First-principles data

WMn2Ga (Fm-3m, no. 225) | OFR2 | formation energy: -0.09 eV per atom
Ti2CuAl3 (P3m1, no. 156) | r²SCAN | formation energy: -0.11 eV per atom
Ag2CdSnBr6 (R3) | AM05 | formation energy: -0.70 eV per atom
RuSe2 (P42/mnm) | PBEsol | formation energy: -0.16 eV per atom [measured: RuSe2 (Pa-3): formation enthalpy = -160 kJ/mol (at 298 K, from decomposition pressures)]
Ti4C2SSe (P-6m2) | r2SCAN+SOC | formation energy: -1.36 eV per atom
NiCo2Pd (P4mm, no. 99) | PBEsol | formation energy: 0.04 eV per atom
CuPtAgAl (F-43m, no. 216) | RPA@r2SCAN | formation energy: -0.32 eV per atom
Ca2SiO4 (C2/c, no. 15) | WC (remark: doubtful: it includes the strain energy of another functional's geometry) | formation energy: -3.06 eV per atom [measured: Ca2SiO4 (orthorhombic): formation enthalpy = -2318 kJ/mol]
TiClBr3 (Cc, no. 9) | r2SCAN+D3(BJ) | formation energy: -1.63 eV per atom
Na2YScSe3S (Pm, no. 6) | r2SCAN+D3(BJ) (remark: doubtful: it includes the strain energy of another functional's geometry) | formation energy: -2.00 eV per atom
MgAlGaSnAs4 (I-4) | PET-MAD-S 1.6 (machine-learned potential) | formation energy: -0.44 eV per atom
W2InSi3 (P4mm, no. 99) | SCAN | formation energy: 0.03 eV per atom
Pb3HgSeTe3 (Amm2, no. 38) | LDA (remark: doubtful: it includes the strain energy of another functional's geometry) | formation energy: -0.26 eV per atom
Ba5Nb4O15 (P-3m1, no. 164) | r²SCAN | formation energy: -3.21 eV per atom
Ru3Pt (Pm-3m) | HSE06 | formation energy: 0.08 eV per atom
ordered ZrS0.5Se0.5Te (P3m1, no. 156) | rev-vdW-DF2 | formation energy: -1.26 eV per atom
Y2LuAlO (P4/mmm, no. 123) | MACE-MPA-0 (machine-learned potential) | formation energy: -1.42 eV per atom
ScZrZnCd (I4/mmm, no. 139) | PBEsol | formation energy: -0.24 eV per atom
MgSc2SnO6 (R3, no. 146) | SevenNet-0 (machine-learned potential) | formation energy: -2.82 eV per atom
Tl2CdZnF6 (Fm-3m) | r²SCAN | formation energy: -2.31 eV per atom
RbNa2P (R-3m, no. 166) | PBEsol | formation energy: -0.24 eV per atom
Ca2PdPtN2 (Pmmm, no. 47) | PBEsol | formation energy: -0.71 eV per atom
SrHg2Sn2 (I4/mmm, no. 139) | rev-vdW-DF2 | formation energy: -0.28 eV per atom
Y3ScS4 (Pm-3m, no. 221) | mBEEF | formation energy: -2.09 eV per atom
ordered Mg4.5Cd0.5In (P-3m1, no. 164) | PBEsol | formation energy: -0.09 eV per atom
Ta5MoN6 (P-62m, no. 189) | optB88-vdW (remark: doubtful: it includes the strain energy of another functional's geometry) | formation energy: -1.20 eV per atom
NaCaAlH6 (F-43m, no. 216) | HSE06 (remark: doubtful: it includes the strain energy of another functional's geometry) | formation energy: -0.30 eV per atom
Ge3Sn2C3 (Fmm2, no. 42) | PBEsol | formation energy: 0.66 eV per atom
MoNiSi2 (Cm) | PBEsol | formation energy: -0.38 eV per atom
ordered K2Si0.5Ge0.5P2 (I222, no. 23) | SevenNet-0 (machine-learned potential) | formation energy: -0.47 eV per atom
GaNbO4 (F-43m, no. 216) | HSE06 | formation energy: -2.45 eV per atom
AlGa3O4F4 (P3m1) | LDA | formation energy: -2.70 eV per atom